DFT results

Task: estimate the PBEsol+D3(BJ) result for CaGaAsO (space group P63mc) (remark: doubtful: it includes the strain energy of another functional's geometry).
Answer: E_f -1.64 eV atom⁻¹

Q: What does hybrid DFT (HSE06) give for RbBiCl6 (space group R-3m)?
A: The theoretical VBM–CBM gap is 1.83 eV.

Q: What does SG4 give for WSbBi (space group I4/mmm) (+1.6% uniaxial strain along [001], other dimensions held)?
A: The N(E) within ~0.2 eV of EF is 0.450 states/eV per atom.

Task: estimate the DFT (LDA) result for tetragonal holmium polonide (space group I4/mmm, No. 139) (biaxially strained by +3% in the (001) plane).
Answer: N(E) within ~0.4 eV of EF 5.040 states/eV per atom and maximum spin magnetic moment on a single atom 3.297 μ_B

Q: What does r2SCAN+rVV10 give for orthorhombic manganese ditelluride (space group Cmce, No. 64)?
A: The magnetization M is 1.06 μB/atom.

Task: estimate the AM05 result for kesterite-type CZGeS.
Answer: theoretical lowest direct bandgap 0.703 eV
Experimentally, it has a band gap of 2.11 eV (10 K, optical transmission).

Q: What does DFT (r2SCAN) give for tetragonal intermetallic IrGa₄Al (space group I4/mcm, No. 140) (biaxially strained by -1.2% in the (001) plane)?
A: The volume per atom is 16.3 Å3/atom.

Q: What does SevenNet-0 (machine-learned potential) give for tetragonal UFe₄Si₄ (uranium iron silicide) (space group I4/m, No. 87) (remark: not the ground state)?
A: The volume per atom is 13.2 Å3/atom.

Task: estimate the revM06 result for trigonal CaAg₂Se₂ (calcium silver selenide) (space group P3̄m1, No. 164).
Answer: theoretical lowest direct bandgap 3.098 eV

Task: estimate the hybrid DFT (HSE06) result for tetragonal CeAu₂Si₂ (cerium gold silicide) (space group I4/mmm, No. 139).
Answer: N(E) within ~0.2 eV of EF 0.786 states/eV per atom, electron spin polarization in an energy window around EF 73.33 % and maximum spin magnetic moment on a single atom 0.946 μ_B
When it is measured, the ordered moment is 1.29 μB (for Ce, neutron diffraction).

Task: estimate the AM05 result for cubic Laves phase uranium dialuminide.
Answer: volume per atom 18.2 Å3/atom

Task: estimate the HLE16 result for Ge2ZnO3 (space group P21/m).
Answer: harmonic mean of the directional hole effective masses 1.201 m_e

Q: What does hybrid DFT (HSE06) give for tetragonal RbGeO (space group I4/mmm, No. 139) (at 3 GPa)?
A: The N(E) within ~0.2 eV of EF is 0.135 states/eV per atom.

Task: estimate the hybrid DFT (HSE06) result for CsGeSbCl6 (space group P312).
Answer: theoretical VBM–CBM gap 3.90 eV

Q: What does PET-OMAD-S (machine-learned potential) give for tetragonal intermetallic HfZr₂Zn₃ (space group I4/mmm, No. 139) (I4/mmm ordered phase, 56% dissimilar pairs)?
A: The energy relative to the ordered P4/mmm structure is -0.048 meV/atom.

Q: What does OFR2 give for Sr2Cu2Al (space group R-3m)?
A: The N(E) within ~0.2 eV of EF is 0.693 states/eV per atom.

Task: estimate the SevenNet-0 (machine-learned potential) result for hexagonal ZrFeSb (zirconium iron antimonide) (space group P6₃mc, No. 186).
Answer: volume per atom 18.5 Å3/atom

Task: estimate the DFT (LDA) result for CH4N2Se (space group P-421m) (+3% biaxial strain in the (001) plane, other dimensions held) (remark: doubtful: the result may have an error that comes from the set-up or the analysis).
Answer: CBM effective mass 2.00 m_e

Q: What does SCAN+rVV10 give for β-plumbous oxide (space group Pbcm, No. 57) (at 0.5 GPa)?
A: The theoretical VBM–CBM gap is 2.29 eV.
Experimentally, PbO (massicot, Pbcm) at ambient pressure has a band gap of 2.8 eV.

Task: estimate the SevenNet-0 (machine-learned potential) result for tetragonal V₄CrSi₃ (vanadium chromium silicide) (space group I4/mcm, No. 140).
Answer: C44 34.17 GPa, Poisson's ratio from the Hill-averaged bulk and shear moduli 0.383, longitudinal acoustic velocity (polycrystalline average) 6.723 km/s, aggregate shear-wave velocity VS 2.929 km/s and θD from elastic constants 420.2 K

Task: estimate the DFT (LDA) result for tetragonal carbon ditelluride (space group P4₂/mnm, No. 136) (at 1.5 GPa).
Answer: volume per atom 27.5 Å3/atom

Task: estimate the DFT-PBEsol result for Fe3IrN (space group Pm-3m).
Answer: C44 115.9 GPa, maximum spin magnetic moment on a single atom 2.183 μ_B, Poisson's ratio from the Hill-averaged bulk and shear moduli 0.275, longitudinal acoustic velocity (polycrystalline average) 5.883 km/s, aggregate shear-wave velocity VS 3.278 km/s and θD from elastic constants 493.3 K

Q: What does DFT (r2SCAN) give for tetragonal magnesium germanium diphosphide (space group I4̄2d, No. 122) (at 1.5 GPa)?
A: The volume per atom is 21.6 Å3/atom.

Task: estimate the PBEsol+DMFT result for cubic Pd₃Se₄ (palladium selenide) (space group Fd3̄m, No. 227) (keeping the Mn₃Se₄ lattice).
Answer: maximum PM-phase persistent d-shell moment 0.050 μ_B, highest instantaneous on-site magnetic moment of the d electrons 0.966 μ_B and m*/m_band 1.069

Task: estimate the PBEsol+DMFT result for Mo2CrN (space group P63/mmc).
Answer: maximum PM-phase persistent d-shell moment 3.285 μ_B and highest instantaneous on-site magnetic moment of the d electrons 3.645 μ_B

Q: What does optB86b-vdW give for Sc3Co2Ag3 (space group P-62m)?
A: The volume per atom is 16.9 Å3/atom.

Q: What does DFT (r2SCAN) give for rhombohedral Be₂Hg₃Se₄Te (space group R3m, No. 160)?
A: The E_f is -0.32 eV atom⁻¹.

Q: What does DFT-PBEsol give for rhombohedral TiSn₃S₈ (titanium tin sulfide) (space group R3̄m, No. 166) (biaxially strained by +2% in the (112̄0) plane)?
A: The volume per atom is 22.8 Å3/atom.

Task: estimate the DFT (r2SCAN) result for orthorhombic Cs₆O₂ClBr (space group Cmmm, No. 65).
Answer: θD from elastic constants 125.5 K

Task: estimate the DFT-PBEsol result for trigonal intermetallic Nb₂Ti₄Co₃ (space group P3̄m1, No. 164).
Answer: magnetization M 0.17 μB/atom

Q: What does hybrid DFT (HSE06) give for tetragonal V₃AuN (vanadium gold nitride) (space group P4/mmm, No. 123) (keeping the Mn₃AuN lattice) (remark: doubtful: the average over energy may be far from the value at the Fermi level itself, and can even change the other way)?
A: The N(E) within ~0.4 eV of EF is 0.489 states/eV per atom.

Q: What does DFT-PBEsol give for cubic NaCaAs (sodium calcium arsenide) (space group F4̄3m, No. 216) (keeping the NaCaP lattice) (remark: doubtful)?
A: The harmonic mean of the directional hole effective masses is 2.944 m_e.